According to hybrid DFT (HSE06), Al2InN3 (Cmc2_1, #36) has a lattice thermal conductivity along a at 300 K by the Boltzmann equation in HSE06 of 65.69 W/(m K), a lattice thermal conductivity along b at 300 K by the Boltzmann equation in HSE06 of 68.10 W/(m K), a lattice thermal conductivity along c at 300 K by the Boltzmann equation in HSE06 of 68.44 W/(m K), a free path beyond which half of the heat is carried at 300 K by the Boltzmann equation in HSE06 of 819.9 nm, a mean lattice thermal conductivity with one isotope of each element at 300 K by the Boltzmann equation in HSE06 of 67.61 W/(m K) and a share of the heat-carrying phonons' scattering that is by four-phonon collisions at 300 K by the Boltzmann equation in HSE06 of 2.6 %.
According to hybrid DFT (HSE06), inverse spinel nickel ferrite (Imma, #74) (remark: without scattering by spins) has a lattice thermal conductivity along a at 300 K by the Boltzmann equation in HSE06 of 28.17 W/(m K), a lattice thermal conductivity along b at 300 K by the Boltzmann equation in HSE06 of 27.68 W/(m K), a lattice thermal conductivity along c at 300 K by the Boltzmann equation in HSE06 of 26.49 W/(m K), a mean lattice thermal conductivity with one isotope of each element at 300 K by the Boltzmann equation in HSE06 of 27.68 W/(m K) and a lattice thermal conductivity in its best direction at 300 K by the Boltzmann equation in HSE06 of 28.17 W/(m K). As measured, NiFe2O4 (Fd-3m) has a thermal conductivity of 12.3 W/(m K) (polycrystal, 93.3% dense, 300 K, laser flash diffusivity).
At the HSE06+D3 level, HfSe5 (Cmcm, #63) (remark: without scattering by electrons, k-mesh untested) shows a lattice thermal conductivity along a at 300 K by the Boltzmann equation in HSE06 of 6.62 W/(m K), a lattice thermal conductivity along b at 300 K by the Boltzmann equation in HSE06 of 0.97 W/(m K), a lattice thermal conductivity along c at 300 K by the Boltzmann equation in HSE06 of 2.71 W/(m K), a lattice thermal conductivity in its best direction at 300 K by the Boltzmann equation in HSE06 of 6.62 W/(m K) and a mean lattice thermal conductivity with one isotope of each element at 300 K by the Boltzmann equation in HSE06 of 3.50 W/(m K).
According to hybrid DFT (HSE06), K2GeSe3 (P-1, #2) has a lattice thermal conductivity along a at 300 K by the Boltzmann equation in HSE06 of 0.43 W/(m K), a lattice thermal conductivity along b at 300 K by the Boltzmann equation in HSE06 of 0.39 W/(m K), a lattice thermal conductivity along c at 300 K by the Boltzmann equation in HSE06 of 0.42 W/(m K), a free path beyond which half of the heat is carried at 300 K by the Boltzmann equation in HSE06 of 7.3 nm, a mean lattice thermal conductivity with one isotope of each element at 300 K by the Boltzmann equation in HSE06 of 0.42 W/(m K) and a share of the heat-carrying phonons' scattering that is by four-phonon collisions at 300 K by the Boltzmann equation in HSE06 of 21.7 %.